Calculations on CoPt8 (space group I4/mmm) with r²SCAN yield a V/N of 14.9 A^3/atom. With r²SCAN, we obtain for MnPaGe (space group C2/m) a V/N of 18.0 A^3/atom. Calculations on Y₂N (space group R3̄m) with rev-vdW-DF2 yield a V/N of 20.6 A^3/atom. With r²SCAN, we obtain for LaNb7O19 (space group P321) a V/N of 12.6 A^3/atom. In the lab, it shows a volume of 12.58 Å³/atom (diffraction). Calculations on InS (indium monosulfide) (space group Fm3̄m) with r²SCAN yield a V/N of 22.4 A^3/atom. Experiment gives InS (Pnnm) a volume of 23.29 Å³/atom (diffraction). With r²SCAN, we obtain for Pb₁₃Ga₂Y₅ (space group P2/m) a V/N of 27.5 A^3/atom. With r²SCAN, we obtain for ZrBaCs₃SbTe₃ (space group P2₁/c) a V/N of 50.7 A^3/atom. With r²SCAN, we obtain for Ni₄SiB (space group Pm) a V/N of 9.7 A^3/atom. Calculations on SnZn₂N₃ (space group Cmc2₁) with r²SCAN+rVV10 yield a V/N of 12.8 A^3/atom. Calculations on Ag₃Ge₁₅O₂₆ (space group Pm) with r²SCAN yield a V/N of 10.8 A^3/atom. With r²SCAN+U, we obtain for ZrWO4 (space group R-3m) a V/N of 10.6 A^3/atom. With r²SCAN+rVV10, we obtain for K5InSe4 (space group Pmn21) a V/N of 36.4 A^3/atom. With r²SCAN, we obtain for Be₃N (space group P3̄m1) a V/N of 8.5 A^3/atom. Calculations on Hg₃Se₂S (space group C2) with r²SCAN+rVV10 yield a V/N of 25.4 A^3/atom. With HSE06, we obtain for Si₃B₄O₁₂ (space group I4̄3d) a V/N of 14.2 A^3/atom. With r²SCAN+rVV10, we obtain for ZrTeSe₂ (space group Pmn2₁) a V/N of 26.0 A^3/atom.